Calculated properties

crystal & space group & case & theory & remark & calculated band gap [eV] & expt. \\
\hline
cubic Co$_2$InSc & Fm$\bar{3}$m, no. 225 & - & DFT-HSE06 & - & 0.0 & - \\
trigonal Au$_2$Cd$_2$MgY & P$\bar{3}$m1, no. 164 & +1.5% biaxial strain in the (0001) plane & HSE12 & - & 0.0 & - \\
γ′-Ni3Al & Pm-3m & +1.2% biaxial strain in the (110) plane & DFT-HSE06 & - & 0.0 & unstrained Ni3Al (Cu3Au type, Pm-3m): band gap 0 eV (a metal, no gap) \\
monoclinic Cl$_3$Sn & C2/m, no. 12 & - & HSE06+D3 & - & 4.0 & - \\
2H-AlP & - & -1.6% biaxial strain in the (0001) plane & AM05 & doubtful: the k-points may have missed a band edge, or a crossing of bands & 1.9 & unstrained AlP (F-43m): band gap 2.45 eV (300 K, indirect absorption edge) \\
rhombohedral CaF$_6$Mn & R$\bar{3}$m, no. 166 & - & N12 & - & 2.0 & - \\
hexagonal MoN$_4$RuTi$_2$ & P$\bar{6}$m2, no. 187 & on the lattice of Ti2NbMoN4 & HSE12+SOC & - & 0.0 & - \\
Heusler YCu2In & Fm-3m & - & rSCAN & - & 0.0 & - \\
cubic CTaZr$_3$ & Pm$\bar{3}$m, no. 221 & - & TM & - & 0.0 & - \\
tetragonal ordered MgSe$_{0.5}$Te$_{0.5}$ & P4/mmm, no. 123 & - & DFT-PBEsol & - & 0.7 & - \\
La2Pt3Si & Pmm2 & - & DFT-HSE06 & - & 0.0 & - \\
tetragonal IrMo$_2$Rh & P4/mmm, no. 123 & - & PBEsol+DMFT & - & 0.0 & - \\
monoclinic Ba$_2$CuNiO$_4$ & C2/m, no. 12 & -1% biaxial strain in the (001) plane & evGW0@r2SCAN & - & 2.2 & - \\
orthorhombic AlAsInP & Pmm2, no. 25 & - & r2SCAN+D4 & - & 1.5 & - \\
LaIr2Al2B & P4/mmm & - & HISS & - & 0.0 & - \\
monoclinic Pb$_2$S$_2$SeSn$_2$Te & Pm, no. 6 & +1.2% uniaxial strain along [100] & DFT (LDA) & doubtful: the k-points may have missed a band edge, or a crossing of bands & 0.5 & - \\